First-principles data

Compound & Space group & System & lab value & Theory & Remark & Formation energy [eV per atom] \\
\hline
Nb8Sn & I4/mmm & - & - & LDA & doubtful: it includes the strain energy of another functional's geometry & 0.0 \\
MgCr$_{5}$TeSe$_{7}$ & R3m & - & - & SevenNet-0 (machine-learned potential) & - & -0.6 \\
TaNi$_{3}$ & P6$_{3}$/mmc & - & - & optB86b-vdW & doubtful: it includes the strain energy of another functional's geometry & -0.4 \\
Hf$_{3}$P & Cmcm & - & - & SOGGA & doubtful: it includes the strain energy of another functional's geometry & -0.9 \\
Y$_{2}$O$_{3}$ & R$\bar{3}$c & - & Y2O3 (Ia-3): formation enthalpy = -440 kcal/mol (298 K) & MACE-MPA-0 (machine-learned potential) & - & -3.7 \\
VPtSSe$_{3}$ & Cm & - & - & r²SCAN+D3(BJ) & - & -0.6 \\
BaBi$_{2}$O$_{6}$ & Fddd & - & - & r²SCAN & - & -1.5 \\
HgZn$_{3}$STe$_{3}$ & P3m1 & - & - & SevenNet-0 (machine-learned potential) & - & -0.4 \\
Hf4Ti8BiSb3 & Cm & - & - & PBEsol & - & -0.4 \\
Sr$_{3}$Bi$_{2}$O & Cmcm & - & - & HSE06 & doubtful: it includes the strain energy of another functional's geometry & -1.5 \\
PtAu$_{3}$ & I4/mmm & - & - & PET-OMAD-S (machine-learned potential) & - & 0.0 \\
MoCr4 & I4/m & - & - & MS0 & doubtful: it includes the strain energy of another functional's geometry & 0.2 \\
Rb$_{2}$CdZn$_{2}$O$_{4}$ & C2/m & - & - & r²SCAN+D4 & - & -1.5 \\
Ga$_{5}$PAs$_{3}$Sb & Imm2 & - & - & PBEsol & - & -0.3 \\
NbMo$_{2}$Al$_{12}$ & Cm & - & - & mBEEF & doubtful: it includes the strain energy of another functional's geometry & -0.2 \\
PbZrO3 & Pbam & - & - & HSE06 & - & -2.5 \\
Sc$_{6}$Ru$_{5}$ & Immm & - & - & PBEsol & - & -0.4 \\
Sn$_{3}$Si$_{4}$C$_{3}$ & Cm & - & - & HSE06 & doubtful: it includes the strain energy of another functional's geometry & 0.4 \\
RbKMg$_{2}$BiSb & Imm2 & - & - & WC & - & -0.6 \\
Y$_{2}$Pd$_{6}$In & P$\bar{3}$m1 & - & - & MACE-MPA-0 (machine-learned potential) & - & -0.7 \\
AgF & P6$_{3}$/mmc & - & AgF (Fm-3m): formation enthalpy = -206.1 kJ/mol, or -1.068 eV/atom & PBEsol & - & -0.9 \\
ordered Ga$_{0.5}$Al$_{0.5}$N & Cm & - & - & r²SCAN & - & -1.2 \\
Ba2In5AlGa2 & P-4m2 & - & - & WC & doubtful: it includes the strain energy of another functional's geometry & -0.4 \\
ScHf2N3 & P-3m1 & - & - & PBEsol & - & -2.0 \\
MgCd2ZnS4 & P-42m & - & - & PBEsol & - & -0.9 \\
InGaB2As4 & P1 & - & - & SevenNet-0 (machine-learned potential) & - & 0.0 \\
MgBi$_{2}$F$_{12}$ & P$\bar{1}$ & freestanding sheet, 1-layer-thick film & - & PET-MAD-S 1.6+D3(BJ) (machine-learned potential) & - & -2.4 \\
Ag3CuIn3 & P63/mmc & - & - & r²SCAN+D3(BJ)-ATM & - & 0.0 \\
GaS & I4/mcm & - & GaS (P63/mmc): formation enthalpy = -46.4 kcal/mol, or -1.01 eV/atom (298 K, combustion calorimetry) & PBEsol & - & -0.5 \\
Zr$_{3}$SnO$_{8}$ & I$\bar{4}$2m & - & - & LDA & doubtful: it includes the strain energy of another functional's geometry & -3.4 \\
SrNi$_{4}$Sn$_{2}$ & I4/mcm & - & - & r²SCAN & - & -0.3 \\
BaCaZnBi$_{2}$ & Cmc2$_{1}$ & - & - & vdW-DF3-opt1 & doubtful: it includes the strain energy of another functional's geometry & -0.8 \\